{"formula": "Ca3MgPAsI2", "sg": "No. 6", "xc": "r²SCAN", "static dielectric constant κ": 11.2}
{"formula": "hexagonal La2O3", "case": "+1.5% uniaxial strain along [1-100]", "xc": "r2SCAN0", "theoretical min. direct gap [eV]": 6.496, "strain-induced change in total energy [meV per atom]": 1.004, "uniaxial tensile stress (negative in compression) [GPa]": 1.389, "measured": "La2O3 (C-form, Ia-3): optical gap = 5.6 eV (film, onset of strong absorption, UV absorption edge)"}
{"formula": "Ca6S5Se", "sg": "No. 12", "case": "-3% uniaxial strain along [100]", "xc": "vdW-DF3-opt2", "average volume per atom [Å^3/atom]": 22.7}
{"formula": "SrPtSO6", "sg": "No. 149", "xc": "BEEF-vdW", "theoretical E_gap [eV]": 2.07}
{"formula": "L21 MnPd2In", "case": "at 5 GPa", "xc": "rMS-RPBEl", "average volume per atom [Å^3/atom]": 15.7}
{"formula": "NiSb2", "sg": "Fm-3m", "case": "on the lattice of PtSb2", "xc": "GGA-PBEsol", "minimum optical phonon frequency ω_min at the Γ point (imaginary modes negative) [cm-1]": 87.55}
{"formula": "Rh2In3", "sg": "No. 164", "xc": "PET-OMat-S (machine-learned potential)", "bulk modulus [GPa]": 107}
{"formula": "B2 NiAl", "sg": "No. 221", "xc": "mBEEF", "average volume per atom [Å^3/atom]": 11.6, "measured": "volume = 11.96 Å³/atom (diffraction)"}